Volume: theory against experiment

### Li6B4O9 (P21/c)
| source | value | notes |
|---|---|---|
| r2SCAN | 9.25 Å³/atom | calculated |
| experiment | 9.33 Å³/atom | 293 K, diffraction |

### C4H8Cl2CuN2O4 (C2/c)
| source | value | notes |
|---|---|---|
| r2SCAN+rVV10 | 10.34 Å³/atom | calculated |
| experiment | 10.62 Å³/atom | 150 K, diffraction |

### KZnP (P63/mmc)
| source | value | notes |
|---|---|---|
| LDA | 22.69 Å³/atom | calculated |
| PBEsol | 23.61 Å³/atom | calculated |
| HSE06 | 24.67 Å³/atom | calculated |
| PBE | 24.73 Å³/atom | calculated |
| PET-OMat-S (machine-learned potential) | 25.02 Å³/atom | calculated |
| experiment | 24.48 Å³/atom | diffraction |

### C10H26Cl2MgN6O8 (P-1)
| source | value | notes |
|---|---|---|
| r2SCAN+rVV10 | 9.03 Å³/atom | calculated |
| experiment | 10.10 Å³/atom | 293 K, diffraction |